Calculated properties

DFT-r2SCAN gives antifluorite dilithium telluride a Te 5s orbital occupancy per atom of 1.7, a tellurium 5s band centre (filled states only, valence band top at zero) of -9.82 eV, a Te 5p orbital occupancy per atom of 5.3 and a tellurium 5p band centre (filled states only, valence band top at zero) of -1.37 eV.
DFT-r2SCAN gives Ba3Al2Si2 [Immm, orthorhombic] an electric field gradient V_zz at Al of 1.11 ×10²¹ V/m², an EFG asymmetry (Al) of 0.84, an Al quadrupolar coupling constant C_Q (absolute value) of 3.93 MHz, a frequency of the uppermost Al NQR line of 1.07 MHz, an electric field gradient V_zz at Si of 0.64 ×10²¹ V/m² and an EFG asymmetry (Si) of 0.27.
DFT-r2SCAN predicts that VCrMnAl [F-43m] has a g(E_F) of 0.10 per eV per atom.
DFT-r2SCAN gives Zn7Ga5 [C2/m, monoclinic] a bare Drude plasma energy of 8.14 eV, a smallest principal Drude plasma energy ħω_p of 6.27 eV, a first (lowest) plasmon energy of 13.13 eV, a −ε_1/ε_2 at 633 nm of 1.2, a solar absorptance of an opaque sample of 14 % and a visible light transmission (VLT) through a 10 nm film of 8 %.
r²SCAN+SOC predicts that Fr2Ga2As2O [C2/m] has a valence-band spin splitting of 0.00 meV, a valence-band spin-splitting constant of 0.00 eV Å, a conduction-band spin splitting Δ_c of 0.00 meV and a spin-splitting parameter α of the conduction band of 0.00 eV Å.
r²SCAN+rVV10 gives C14H16CuN2O6 [P21/c, monoclinic] an enthalpy of formation of -0.38 eV/atom.
DFT-r2SCAN gives BaSrInNbO6 [F-43m, cubic] an average Bader volume of Ba of 21.7 Å3, an average Bader volume of Sr of 17.4 Å3, an average Bader volume of In of 10.8 Å3, an average Bader volume of Nb of 8.6 Å3 and an average Bader volume of O of 13.6 Å3.
DFT-r2SCAN predicts that FeAu2CrS4 [P-3m1] has an average iron spin moment with its induced spin polarisation included of 1.03 μB and an average chromium spin moment with its induced spin polarisation included of 2.89 μB.
r²SCAN+U predicts that Ba2Fe6O11 [Pnnm, orthorhombic] has a nearest-neighbour Fe–O distance of 1.85 angstrom and a nearest-neighbour Ba–O distance of 2.64 angstrom.
DFT-HSE06 gives cubic double perovskite Sr2CaWO6 a theoretical electronic band gap of 4.28 eV. In experiments on Sr2CaWO6 (P21/c), the band gap is 3.6 eV (powder, diffuse reflectance).
DFT-HSE06 predicts that Pt2InTe3 [P-3m1, trigonal] has a theoretical band gap with SOC of 0.00 eV.
DFT-r2SCAN gives CrRu5Ir6 [Cmmm, orthorhombic] a net spin moment of 0.00 μ_B/atom.